First-principles data

Formula  Symmetry  System  experiment  Theory  Remark  Result
In₂GaAlN₄  Imm2, no. 44  -  -  SevenNet-l3i5 (machine-learned potential)  -  volume per atom 13.7 Å³ per atom
TaW3Se6Te2  P-6m2  -  -  r2SCAN+D3(BJ)  -  ΔE_f -0.50 eV/atom
SiC (silicon carbide)  P4̄m2, no. 115  -1% biaxial strain in the (001) plane  -  MEAM (force field)  -  strain energy E_s 3.703 meV per atom; mean in-plane stress (negative in compression) -5.863 GPa
W₃Au  Pm3̄n, no. 223  -  -  PBEsol  -  ΔE_f 0.30 eV/atom
wurtzite lithium bromide  -  at 4.5 GPa  -  r2SCAN  -  orientationally averaged effective hole mass (harmonic average) 0.972 m₀
Be3Zn3S4Te2  P3m1  -  -  HSE06  -  calculated band gap 2.36 eV
CrRh₂S₄  Fd3̄m, no. 227  -  -  MS2  -  calculated band gap 0.00 eV
Sc₄In₃Ge  Pmm2, no. 25  -  -  MACE-MPA-0 (machine-learned potential)  -  arithmetic mean of the Voigt and Reuss shear moduli 24.92 GPa; E_VRH 66.20 GPa; Poisson's ratio (Hill) 0.328; polycrystalline longitudinal sound velocity 4.254 km/s; transverse elastic wave velocity in the polycrystal 2.151 km/s; elastic-constant Debye temperature T_D 252.4 K
Cs₄Ge₂Cl₄IBr₃  Amm2, no. 38  -  -  r2SCAN  doubtful  extinction coefficient κ (λ = 193 nm) 0.633
NbMn₂Ga  Fm3̄m, no. 225  -  -  AM05  -  net magnetic moment μ 0.50 μB per atom
PbZnTe2  R3m  -2% biaxial strain in the (0001) plane  -  rSCAN  -  orientationally averaged effective hole mass (harmonic average) 0.414 m₀
KH2PO3Te  Cm  -  -  r2SCAN  -  first-shell ⟨d⟩ at the Te site 2.370 Å
Au₄AgAl  C2/m, no. 12  on the lattice of Au4AgSn  -  PBEsol  -  calculated band gap 0.00 eV
RbKHgSb  P-6m2  -  -  PBEsol  -  ΔE_f -0.27 eV/atom
ordered Sn₀.₇₅Ge₀.₂₅O₂  C222, no. 21  -  -  PBEsol  -  elastic-constant Debye temperature T_D 436.9 K
YAlCl₆  C2, no. 5  +2% biaxial strain in the (001) plane  -  rev-vdW-DF2  doubtful: two programs disagree under rev-vdW-DF2  CBM effective mass 1.16 m₀
PuCo2  Fd-3m  -  -  optPBE-vdW  doubtful; without LO-TO splitting  maximum zone-center phonon frequency (no LO-TO splitting) 309 cm⁻¹
CoNi₂Cu₂  Imm2, no. 44  -  -  MACE-MPA-0 (machine-learned potential)  -  ΔE_f 0.07 eV/atom
NaScAg₂Cl₆  R3, no. 146  at 6 GPa  -  PBEsol  -  calculated lowest direct bandgap 2.635 eV
Ge2Bi2S5  P-3m1  +2.4% biaxial strain in the (0001) plane, other dimensions held  -  HSE06  -  calculated band gap 0.91 eV
C₁₆H₈O₃  P2₁2₁2₁, no. 19  -  -  r2SCAN+D3(BJ)  doubtful  orientationally averaged effective hole mass (harmonic average) 5.997 m₀
Mg3Zn3S4Se2  P3m1  -1% uniaxial strain along [1-100]  -  PET-MAD-S 1.6 (machine-learned potential)  -  strain energy E_s 0.495 meV per atom; longitudinal stress in uniaxial tension (+) or compression (−) -0.700 GPa
K₂HgSnSe₄  I4̄2m, no. 121  -  volume 28.27 Å³/atom (diffraction)  PBEsol  -  volume per atom 28.0 Å³ per atom
K2TaBr6  Fm-3m  -  -  LDA  -  volume per atom 28.0 Å³ per atom